Computed values

- ScCu3O3 (P2/c): DFT (r2SCAN) average volume per atom 12.3 Å³/atom
- Ge2WSe7 (P2): DFT (r2SCAN) average volume per atom 28.1 Å³/atom
- IrCoO3 (R3c): r²SCAN+U average volume per atom 10.5 Å³/atom
- Mo3GaO6 (R-3): DFT (r2SCAN) average volume per atom 12.3 Å³/atom
- VGa3O7 (R3m): DFT (r2SCAN) average volume per atom 11.9 Å³/atom
- Cu5Co3Ca (P3m1): DFT (r2SCAN) average volume per atom 13.3 Å³/atom
- PdFe2Sb6 (P2_12_12): r²SCAN+rVV10 average volume per atom 21.3 Å³/atom
- K2Ba3Nb2Re2O13 (I4/mmm): DFT (r2SCAN) average volume per atom 13.7 Å³/atom
- Sr5BaAs3 (P1): DFT (r2SCAN) average volume per atom 36.3 Å³/atom
- WIn3N5 (P6_3/mmc): DFT (r2SCAN) average volume per atom 15.4 Å³/atom
- SbSe3 (P-1): r²SCAN+rVV10 average volume per atom 28.6 Å³/atom
- Nb4C3N (R-3m): DFT (r2SCAN) average volume per atom 11.2 Å³/atom
- HfBa3Se5 (P-62m): DFT (r2SCAN) average volume per atom 31.0 Å³/atom
- Sc2SeS2 (Fddd): r²SCAN+rVV10 average volume per atom 22.0 Å³/atom
- SrB4O7 (Pmn2_1): hybrid DFT (HSE06) average volume per atom 8.4 Å³/atom; vs experimental value: volume 8.42 Å³/atom (diffraction)
- GaFe3O6 (P2_1/c): r²SCAN+U average volume per atom 10.0 Å³/atom
- Sn2La4O (I4/mmm): DFT (r2SCAN) average volume per atom 30.1 Å³/atom
- GeNbO4 (Pna2_1): DFT (r2SCAN) average volume per atom 11.8 Å³/atom
- Ga2Ni3Sb4 (P4/mmm): r²SCAN+rVV10 average volume per atom 19.1 Å³/atom
- low-temperature orthorhombic NiLa2O4: r²SCAN+U average volume per atom 13.7 Å³/atom; vs experimental value: volume 13.46 Å³/atom (diffraction)
- AlCuMn2 (Fm-3m): DFT (r2SCAN) average volume per atom 13.6 Å³/atom
- FeB-type ThSi: DFT (r2SCAN) average volume per atom 24.4 Å³/atom; vs experimental value: volume 24.08 Å³/atom (diffraction)
- Zr2MoN3 (Cmcm): DFT (r2SCAN) average volume per atom 11.3 Å³/atom
- SO2 (Aea2): r²SCAN+U+rVV10 average volume per atom 17.0 Å³/atom; vs experimental value: volume 18.45 Å³/atom (143 K, diffraction)